According to PBE, YSc2AlN4 [P1] (P1 order with 58% unlike pairs) has a hole mass (harmonic mean over directions) of 0.591 m_e.
At the PET-OMat-S (machine-learned potential) level, monoclinic Co3Ni2Si10 [C2/m, monoclinic] shows a lowest optical phonon at the zone centre (negative if imaginary) of 155.4 cm⁻¹.
According to PBEsol, tetragonal Zr2N [P4_2/mnm, tetragonal] has a volume of 16 Å³/atom.
According to PBEsol, K4ZnP2 [R-3m] (+1% biaxial strain in the (0001) plane) has an energy relative to the unstrained cell of 0.835 meV/atom and a mean in-plane stress, positive in tension of 0.395 GPa.
According to MACE-MPA-0 (machine-learned potential), orthorhombic ZrSi [Cmmm, orthorhombic] (using the TiSi cell parameters) (remark: without LO-TO splitting) has a highest zone-center phonon of 463 cm-1.
According to LDA, orthorhombic Pt2GeSi [Pmc2_1, orthorhombic] (uniaxially strained by +1.5% along [010], zero transverse strain) has a density of states within about 0.4 eV of the Fermi level of 0.264 states/eV per atom, an energy relative to the unstrained cell of 2.333 meV/atom and a uniaxial stress, positive in tension of 3.963 GPa.
At the PBEsol level, rhombohedral ScBi2FeO6 [R3, rhombohedral] (+2.4% strain applied along the [0001] axis) shows a volume of 13 Å³/atom.
According to PBEsol, orthorhombic Ta2WTiSi4 [Pmm2, orthorhombic] has a density of states within about 0.2 eV of the Fermi level of 0.439 states/eV per atom.
At the PBE+D3(BJ) level, tetragonal HfSiS [P4/nmm, tetragonal] shows a theoretical band gap of 0.0 eV. In experiments on it, the band gap is 0 eV (PbFCl-type tetragonal, metallic, no gap).
According to LDA, tetragonal CeLaCo2Si2 [P4mm, tetragonal] (remark: doubtful) has a density of states within about 0.2 eV of the Fermi level of 1.806 states/eV per atom.
At the PBEsol level, monoclinic RuCuAl4 [P2_1/m, monoclinic] (uniaxially strained by +3% along [001], zero transverse strain) shows a mean distance to the nearest neighbour of 2.500 Å, a shortest distance from Al to its first shell of neighbours of 2.496 Å and a longest distance from Al to its first shell of neighbours of 3.139 Å.
According to rev-vdW-DF2, trigonal Ge2SbAsSe5 [P3m1, trigonal] has a volume of 24 Å³/atom.
At the LDA level, molysite (FeCl3) [R-3] (remark: not the ground state) shows a magnetic moment of 1.2 μB/atom.
According to MACE-MPA-0 (machine-learned potential), Mn2PtNi9 [P4/mmm] has a bulk modulus of 194 GPa.
According to B3LYP, trigonal CaZn2As2 [P-3m1, trigonal] has a theoretical smallest direct gap of 1.524 eV.
At the PBEsol level, orthorhombic Ti2TaHfSi4 [Pmmm, orthorhombic] shows a lattice constant a of 3.636 Å, a lattice constant b of 4.416 Å, a lattice constant c of 7.570 Å, a density of 7.752 g/cm³, a mean distance to the nearest neighbour of 2.612 Å and a shortest distance from Hf to its first shell of neighbours of 2.650 Å.
According to r²SCAN+D3(BJ), ZnC2S4 [P21/c] (-1% uniaxial strain along [001]) has a longest distance from S to its first shell of neighbours of 1.686 Å and a mean transverse strain of 0.233 %.
At the LDA level, Ni5Au3 [I4/mmm] shows a density of states within about 0.2 eV of the Fermi level of 1.584 states/eV per atom, a spin polarisation near the Fermi level of -69.66 % and a largest spin moment on one atom of 0.522 μB.
At the PBE level, orthorhombic PrFeTl [Pnma, orthorhombic] shows a lattice constant a of 8.026 Å, a lattice constant b of 4.879 Å and a lattice constant c of 7.311 Å.
According to PBEsol, monoclinic TiSnPt2S8 [C2/m, monoclinic] (remark: doubtful) has a hole mass (harmonic mean over directions) of 0.850 m_e.
At the PET-OMat-S (machine-learned potential) level, orthorhombic FePtPdNi [Cmmm, orthorhombic] (remark: without LO-TO splitting) shows a highest zone-center phonon of 220 cm-1.
At the PBE level, orthorhombic MnGe3S2Se2 [Imm2, orthorhombic] (biaxially strained by -1.5% in the (001) plane) shows a volume of 20 Å³/atom.
According to PBEsol, rhombohedral CdZnO2 [R3m, rhombohedral] (under 6 GPa pressure) has a lattice constant a of 3.300 Å, a lattice constant c of 16.90 Å, a density of 6.558 g/cm³, a mean distance to the nearest neighbour of 1.989 Å, a shortest distance from O to its first shell of neighbours of 1.911 Å and a longest distance from O to its first shell of neighbours of 2.156 Å.
At the PBEsol level, orthorhombic IrNi2GeSi2 [Pmm2, orthorhombic] (under 4 GPa pressure) shows a volume of 12 Å³/atom.